## Ge2(SH)2S3 (Fdd2)
r2SCAN+rVV10 results
theoretical energy band gap: 3.20 eV

## monoclinic CaY2Te4 (P2/m, No. 10)
HSE06 results
theoretical energy band gap: 1.22 eV

## orthorhombic Sb2O3 (Cmc2_1, No. 36)
HSE06 results
theoretical energy band gap: 3.85 eV
experiment: Sb2O3 (phase not stated): band gap 4.2 eV

## BaLa2PdO5 (P4/mbm)
HSE06 results
theoretical energy band gap: 4.27 eV

## triclinic In3AlSe6 (P1, No. 1)
GW (G₀W₀@r2SCAN) results
theoretical energy band gap: 2.44 eV

## monoclinic WOBrCl (C2/m, No. 12)
r2SCAN+rVV10 results
theoretical energy band gap: 0.00 eV

## beta-Li3TaO4
r2SCAN results
theoretical energy band gap: 5.15 eV
experiment: smallest direct gap 4.85 eV (diffuse reflectance)

## monoclinic ScPS4 (C2/m, No. 12)
HSE06 results
theoretical energy band gap: 2.42 eV

## cubic Sn2BrF3 (P2_13, No. 198)
HSE06 results
theoretical energy band gap: 4.07 eV

## MoO3 (R3c)
DD-r2SCANH with spin-orbit coupling results
theoretical energy band gap: 4.20 eV
experiment: MoO3 (Pnma): optical gap 3.05 eV (direct edge, optical spectra)

## SrPb2F6 (P-3m1)
r2SCAN results
theoretical energy band gap: 5.14 eV

## 2H-LiNbS2
HSE06 results
theoretical energy band gap: 1.14 eV